Volume: calculated and measured

TlSb4F13 (I-4)
- experiment: 16.99 Å³/atom (295 K, diffraction)
- calculated, DFT (PBE): 18.16 Å³/atom
- calculated, r2SCAN+rVV10: 15.91 Å³/atom
- calculated, r2SCAN meta-GGA: 16.66 Å³/atom

Si5H8Cl4 (I-4)
- experiment: 17.44 Å³/atom (150 K, diffraction)
- calculated, r2SCAN+rVV10: 16.75 Å³/atom
- calculated, r2SCAN+D4: 17.09 Å³/atom

C18H14F4I2N4 (C2/m)
- experiment: 11.67 Å³/atom (296 K, diffraction)
- calculated, r2SCAN+rVV10: 10.65 Å³/atom

C7H11NO3S (Cc)
- experiment: 8.60 Å³/atom (150 K, diffraction)
- calculated, r2SCAN+rVV10: 8.2 Å³/atom